Calculated properties

Compound, Symmetry, System, Theory, Result, lab value
3R-MoS2, R3m, "-2.4% biaxial strain in the (0001) plane, other dimensions held", B1WC, calculated smallest direct gap 2.805 eV, -
monoclinic MgCu2SnSe3Te, Cm, -, HSE06 hybrid DFT, calculated smallest direct gap 0.946 eV, -
trigonal BeZn2Te3, P3m1, -, HISS+SOC, calculated smallest direct gap 2.805 eV, -
Mg2Pb4TeSSe4, C2/m, -, HSE06 hybrid DFT, calculated smallest direct gap 0.929 eV; hole mass (harmonic mean over directions) 0.208 m_e, -
rhombohedral LaAlO3, R-3c, -, QSGW, calculated smallest direct gap 6.425 eV, band gap 5.6 eV (perovskite)
cinnabar (HgS), P3221, "(11-20) biaxial strain, ε = -0.8%", HSE06+D3(BJ), "calculated smallest direct gap 2.121 eV; energy relative to the unstrained cell 0.555 meV/atom; mean in-plane stress, positive in tension -0.481 GPa", "unstrained HgS (red HgS, P3121): band gap 2.1 eV"
rhombohedral ordered Mg0.5Hg0.5Se0.75Te0.25, R3m, -, HSE06 hybrid DFT, calculated smallest direct gap 0.840 eV, -
BaSrAgBi, F-43m, +3% biaxial strain in the (111) plane, GW (G0W0@r2SCAN), calculated smallest direct gap 0.696 eV, -
Mg6SnO8, Fm-3m, -, HSE06 hybrid DFT, calculated smallest direct gap 5.576 eV, -
orthorhombic SrHfO3, Cmcm, "(010) biaxial strain, ε = -1.5%", HSE06 hybrid DFT, calculated smallest direct gap 5.751 eV, "SrHfO3 (Pnma): band gap 6.1 eV (film, spectroscopic ellipsometry)"
orthorhombic Ga2AlSb2As, Imm2, -, GW (G0W0@HSE06), calculated smallest direct gap 1.770 eV, -
trigonal Mg3Hg2ZnTe6, P3m1, -, r2SCAN meta-GGA, calculated smallest direct gap 0.618 eV, -
trigonal InAl2N3, P3m1, +1% uniaxial strain parallel to [0001], WC, calculated smallest direct gap 0.998 eV, -
trigonal TiSnS4, P-3m1, "(0001) biaxial strain, ε = +2.25%", HSE06+D3(BJ), calculated smallest direct gap 1.307 eV, -
orthorhombic K2AgSb, Cmcm, -2.25% uniaxial strain parallel to [100], WC, calculated smallest direct gap 1.329 eV, -
YCs2BiSeS3, Pm, -, HSE06 hybrid DFT, calculated smallest direct gap 2.903 eV, -
tetragonal In2GaP3, I-4m2, at 8 GPa, evGW@r2SCAN, calculated smallest direct gap 2.308 eV, -
monoclinic ordered Rb0.5Na0.5TlBr0.5Cl1.5, Pm, -, RS-DDH, calculated smallest direct gap 5.427 eV, -
rhombohedral BaTiO3, -, -, HSE06 hybrid DFT, calculated smallest direct gap 4.553 eV, "BaTiO3 (P4mm): smallest direct gap 3.05 eV (298 K, optical absorption)"
scheelite SrWO4, I41/a, +0.75% uniaxial strain parallel to [110], DFT (PBEsol), calculated smallest direct gap 4.421 eV, -
monoclinic BaTi2O5, C2, -, GW (G0W0@PBEsol), calculated smallest direct gap 4.672 eV, -
NBrCl, P-1, +1.6% biaxial strain in the (100) plane, evGW@r2SCAN, calculated smallest direct gap 5.529 eV, -
BaCdOS, P63mc, -, mTASK, calculated smallest direct gap 3.647 eV, -
tetragonal NaPtPS4, I4/mcm, at 0.5 GPa, r2SCAN meta-GGA, calculated smallest direct gap 1.942 eV, -